DFT results

chalcopyrite CuBS2 by r2SCANh -> theoretical bandgap 2.60 eV; vs expt.: optical gap = 3.61 eV (at an unstated temperature, by diffuse reflectance, on a powder)
VGaO3 in P63/mmc, no. 194 by r2SCAN+U -> theoretical bandgap 1.31 eV
TeSe4 in Cc by hybrid DFT (HSE06) -> theoretical bandgap 1.26 eV; vs expt.: TeSe4 (amorphous): optical gap = 1.48 eV (film, 298 K, Tauc plot)
Zr12BaC9O6 in C2/m, no. 12 by DFT (r2SCAN) -> theoretical bandgap 0.00 eV
Ti9CsN12 in C2/m, no. 12 by r2SCAN+rVV10 -> theoretical bandgap 0.00 eV
VAg3Te4 in P-43m, no. 215 by hybrid DFT (HSE06) -> theoretical bandgap 1.27 eV
Cu2Ca8O9 in C2/m, no. 12 by DFT (r2SCAN) -> theoretical bandgap 2.53 eV
Ta4Zr4C7 in R3m, no. 160, nonmagnetic calculation by DFT (r2SCAN) -> theoretical bandgap 0.00 eV
BeZnSi2N4 in Pmc21, no. 26 by hybrid DFT (HSE06) -> theoretical bandgap 4.97 eV
PbCo7F16 in C2 by r2SCAN+U -> theoretical bandgap 3.86 eV
reedmergnerite (NaSi3BO8) by r2SCAN+rVV10 -> theoretical bandgap 6.00 eV
Sr5As3O12Cl in P63/m, no. 176 by DFT (r2SCAN) -> theoretical bandgap 4.87 eV
YCa4SbTe4 in I4/m, no. 87 by hybrid DFT (HSE06) -> theoretical bandgap 1.34 eV
Ca2ZnAs2 in Cmc21 by hybrid DFT (HSE06) -> theoretical bandgap 1.53 eV
PtBr2F2 in C2/c, no. 15 by hybrid DFT (HSE06) -> theoretical bandgap 2.74 eV
Mg8HfSi7F48 in R-3 by DFT (r2SCAN) -> theoretical bandgap 8.47 eV
BeCN2 in I-4m2, no. 119 by hybrid DFT (HSE06) -> theoretical bandgap 5.02 eV
MoSn2La12BaO24 in P-1, no. 2 by hybrid DFT (HSE06) -> theoretical bandgap 1.48 eV
LaNd3Ag4Cl16 in P-4 by hybrid DFT (HSE06) (remark: 4f levels left out) -> theoretical bandgap 4.76 eV
V2Tl3KO7 in P3, no. 143 by hybrid DFT (HSE06) -> theoretical bandgap 3.23 eV
IrLa3O6 in Ia-3, no. 206 by hybrid DFT (HSE06) -> theoretical bandgap 1.87 eV
TiGe2O6 in C2/c, no. 15 by DD-RSH-CAM with spin-orbit coupling -> theoretical bandgap 7.14 eV
Cd30SnSe21S11 in Cm by hybrid DFT (HSE06) -> theoretical bandgap 1.44 eV
Ru3W3C in Fd-3m, no. 227 by DFT (r2SCAN) -> theoretical bandgap 0.00 eV